DFT results

rutile germania | r2SCAN meta-GGA | formation enthalpy: -1.82 eV atom⁻¹; vs lab value: formation enthalpy = -580.1 kJ/mol (298.15 K)
hexagonal CsLiO4Y2 [P63mc, hexagonal] | r2SCAN meta-GGA | ρ_calc: 4.99 g/cm3 | cohesive energy of the solid: 5.71 eV atom⁻¹
triclinic Ba5Nb2O10 [P1, triclinic] | HSE06 hybrid DFT | calculated bandgap energy: 4.28 eV
Si: silicon with 4 O added and 1 Si removed, structure af684d | PBEsol | net change in energy since the start: -0.99 eV
CaLuPt2 [Fm-3m], (110) surface | r2SCAN meta-GGA | electron work function: 3.10 eV
monoclinic I2NPSr4 [P2/m, monoclinic] | r2SCAN+rVV10 | formation enthalpy: -1.47 eV atom⁻¹
Ru2Ga2Al [I4/mmm], (001) surface | learned potential, on a structure that it relaxed and DFT didn't | H adsorption energy from a machine-learned potential (geometry optimized with that potential, not DFT): -0.05 eV | ML-potential ΔE_ads(CH3) on the ML-relaxed, not DFT-relaxed, structure: 0.30 eV | adsorption energy difference (H minus CH3) from a machine-learning interatomic potential at its own optimized geometry without DFT reoptimization: -0.35 eV
Al2O3: α-Al2O3 with 1 N added and 3 O removed, in charge state +1, structure 5cd89a | PBEsol | net change in energy since the start: -0.37 eV
triclinic Br6CsCu2Sc [P-1, triclinic], element: Cu, temperature: 600, vacancies: 0 | PET-MAD, by classical dynamics (remark: an upper limit) | log₁₀ D_tr of Cu in the defect-free crystal at 600 K (uMLIP-MD, value or upper bound): -6.13 cm²/s | log10 of the Cu-ion conductivity (or its upper bound) at 600 K in the defect-free crystal from MD with a universal machine-learning potential: -1.95 S/cm
CdBeSiSe4 [I-4] | r2SCAN+rVV10 | ρ_calc: 4.76 g/cm3 | E_compound − E_competing phases: 76 meV atom⁻¹ | cohesive energy of the solid: 3.60 eV atom⁻¹
cubic Ba2H6LiNa [Fm-3m, cubic], start: r²SCAN | G₀W₀@r2SCAN | smallest direct energy gap from single-shot GW with r²SCAN orbitals and eigenvalues: 4.17 eV | E_g,dir − E_g (G0W0 on r2SCAN): 0.00 eV
Sr2RhTaO6 [P21/c], interstitial H | r2SCAN+rVV10, against HSE06's band edges | donor energy level below the bottom of the conduction band: 0.61 eV | trap depth of the deepest defect level, relative to the nearest band edge: 0.61 eV
monoclinic GaGe3Ni4 [P21/m, monoclinic] | r2SCAN meta-GGA | total magnetic moment per atom: 0.00 Bohr magnetons per atom
Zr2Sb2S7 [C2/m] | r2SCAN+rVV10 | ρ_calc: 3.95 g/cm3 | cohesive energy of the solid: 4.63 eV atom⁻¹
monoclinic F8PdSn [C2/m, monoclinic] | r2SCAN+rVV10 | exfoliation energy: 17.9 meV/Å^2
Al with 0.3% Y, 200 nm grains and Σ5(100) twist boundaries | PBE with saddles | grain-interior solute concentration: 0.260 at% | E_seg: -0.652 eV | log₁₀ of the time to failure in hours: -2.37